Within PET-OMat-S (machine-learned potential), Ga4ScZr (#191) is found to have a volume of 18 Å³ per atom.
As measured, unstrained SnO2 (P42/mnm) has a volume of 11.92 Å³/atom (diffraction). rutile SnO2 (-0.8% [110] uniaxial strain) was studied in rVV10, where its volume equals 13 Å³ per atom.
Experimentally, Ta2B (I4/mcm) has a volume of 13.56 Å³/atom (diffraction). Within PET-OMat-S (machine-learned potential), Ta2B (#140) is found to have a volume of 14 Å³ per atom.
Pb7SnS8 (Fm-3m) was studied in AM05, where its volume equals 26 Å³ per atom.
Within PET-OMat-S (machine-learned potential), Cr4ZnGa (P4/nmm) (remark: not the ground state) is found to have a volume of 13 Å³ per atom.
Within DFT-PBEsol, Bi2Rb (#227) is found to have a volume of 36 Å³ per atom.
Within DFT-PBEsol, NiPtZr2Si4 (#36) is found to have a volume of 15 Å³ per atom.
Mn2CeBaO6 (#123) was studied in DFT-PBEsol, where its volume equals 11 Å³ per atom.
ordered Ta0.5Nb0.5B2 (#65) was studied in DFT-PBEsol, where its volume equals 9 Å³ per atom.
Within PET-OMat-S (machine-learned potential), Nb7Ge (#139) (+3% [110] uniaxial strain) is found to have a volume of 18 Å³ per atom.
Within DFT-HSE06, Ni2PtCo3W2 (#25) (+1.5% [001] uniaxial strain) is found to have a volume of 12 Å³ per atom.
CoNi2In (I-4m2) was studied in rMS-RPBEl, where its volume equals 13 Å³ per atom.